First-principles data

Within HSEsol, AgZn2BO4 (space group I-42m) is found to have a calculated bandgap energy of 2.07 eV.
Within RPBE, the (11-21) surface of epsilon-W2C is found to have an energy of hydrogen adsorption with the revised Perdew–Burke–Ernzerhof (RPBE) functional of -0.86 eV, a ΔE_ads(OH) at the RPBE level of -1.45 eV and a RPBE adsorption energy difference ΔE_H − ΔE_OH of 0.59 eV.
Zr3C2N (space group Immm) was studied in r2SCAN meta-GGA, where its magnetic moment per atom equals 0.00 μ_B/atom.
Ni2ZrIn (space group P63/mmc) was studied in r2SCAN meta-GGA, where its atomic volume equals 15.9 Å3/atom.
Pb4SnTe5 (space group I4/mmm) was studied in r²SCAN+rVV10, where its incompressibility equals 45 GPa.
Within r2SCAN meta-GGA, the (110) surface of OsSe2 (space group Pnnm) is found to have a surface energy of 1.29 J m⁻².
When Mg2Si (Fm-3m) is measured, the band gap is 0.77 eV (extrapolated to 0 K). Within GW (G0W0@r²SCAN), antifluorite Mg2Si (start: r²SCAN) is found to have a calculated bandgap energy of 0.77 eV.
Within r2SCAN meta-GGA, NiSc7W12O48 (space group P1) is found to have a density of 4.54 g/cm^3, an energy relative to the most stable decomposition products of 24 meV/atom and a cohesive energy Ec of 6.56 eV/atom.
Pm15SbSe8O48 (space group P1) was studied in HSE06 hybrid DFT (remark: 4f levels left out), where its bandgap calculated with spin–orbit coupling (SOC) equals 3.96 eV.
Within r²SCAN+rVV10, the (011) surface of SrGa2Te2Se2 (space group Cccm) is found to have a surface energy of 0.34 J m⁻².
Experimentally, Gd3RuO7 (Cmcm) has a volume of 13.11 Å³/atom (diffraction). Within r²SCAN+rVV10, Gd3RuO7 (space group Cmcm) is found to have an atomic volume of 12.9 Å3/atom.
Within r2SCAN meta-GGA, the (311) surface of Pd3Au13 (space group C2/m) is found to have an electron work function of 5.22 eV.
Na2In2GeSe6 (space group Cc) was studied in r2SCAN meta-GGA, where its E_form equals -0.85 eV/atom.
The (131) surface of PaZr2 (space group Cmcm) was studied in r²SCAN+rVV10, where its surface energy equals 1.93 J m⁻².
Nb5N6 (space group P63/mcm) was studied in r2SCAN meta-GGA, where its resistivity–mean free path product equals 18.7 10⁻¹⁶ Ω m², its ρλ along the best axis equals 15.6 10⁻¹⁶ Ω m², its resistivity–mean free path product along the least favorable axis equals 20.8 10⁻¹⁶ Ω m² and its net transport spin polarization along the majority-spin direction equals 0.00 %.
BaCdPF (space group P4/nmm) was studied in HSE06+D3, where its calculated Eg (direct) equals 1.85 eV, its bandgap calculated with spin–orbit coupling (SOC) equals 1.82 eV, its density equals 5.82 g/cm^3 and its energy relative to the most stable decomposition products equals -8 meV/atom.
Within HSE06 hybrid DFT, SrZn2O3 (space group Cmc21) is found to have a calculated bandgap energy of 3.30 eV.
The (105) surface of CaNi2Ge2 (space group I4/mmm) (NM calculation) was studied in r2SCAN meta-GGA, where its surface energy equals 1.16 J m⁻².
Within r2SCAN meta-GGA, the (101) surface of ZrCu2Al5 (space group I4/mmm) is found to have an electron work function of 4.39 eV.
Within r2SCAN meta-GGA, BeGeAsP (space group Cc) is found to have a density of 4.19 g/cm^3, an energy relative to the most stable decomposition products of 3 meV/atom and a cohesive energy Ec of 3.77 eV/atom.
Mo2O3 (space group R-3c) was studied in r²SCAN+U+rVV10, where its incompressibility equals 200 GPa.
Ca8Ga2Al (space group C2/m) was studied in r²SCAN+rVV10 (remark: the magnetic order is undecided), where its magnetic moment per atom equals 0.07 μ_B/atom.
A hydrogen interstitial defect (H(i)) in NdNi6Ge4 (space group P-6m2) was studied in DFT-LDA (remark: 4f moments left out), where its binding energy of a single interstitial H atom equals -0.22 eV, its relaxation volume of one H interstitial equals 2.7 Å3 and its total magnetic moment of the cell with one extra H atom relative to the pristine cell equals 0.00 μ_B.
The (100) surface of NbGaSi (space group Fdd2) was studied in r2SCAN meta-GGA, where its surface energy equals 1.97 J m⁻².
Sc2MoO6 (space group P321) was studied in the study of doping limits (r²SCAN, against HSE06's band edges), where its p-type Fermi level limit above Ev equals 2.35 eV and its EC − EF at the n-type doping limit equals 0.05 eV.
Sr2Ca2In2N (space group I41/amd) was studied in r2SCAN meta-GGA, where its magnetic moment per atom equals 0.00 μ_B/atom.
G-phase Hf6Co16Ge7 was studied in r²SCAN+rVV10, where its E_form equals -0.41 eV/atom.
Within r2SCAN meta-GGA, ThCu2Al5 (space group Immm) is found to have an atomic volume of 17.1 Å3/atom.
Within r²SCAN+rVV10, C6I6 (space group P21/c) is found to have an E_form of 0.46 eV/atom.
Within r²SCAN+rVV10, against HSE06's band edges, a nickel interstitial defect (Ni(i)) in 3R-MoSe2 is found to have a donor ionization energy of 1.23 eV and a depth of the defect's deepest level from the nearer band edge of 0.18 eV.
Within RPBE, the (001) surface of TmNi4Ge (space group Cmmm) (slab: large) is found to have an energy of oxygen adsorption with the revised Perdew–Burke–Ernzerhof (RPBE) functional of -0.93 eV.
MgIrO4 (space group Cmmm) was studied in r2SCAN meta-GGA, where its maximum on-site magnetic moment equals 0.36 μ_B, its spontaneous magnetization equals 0.18 T, its Fermi-level spin polarization magnitude equals 100 % and its E(lowest non-FM order) − E(FM) equals 14 meV per magnetic atom.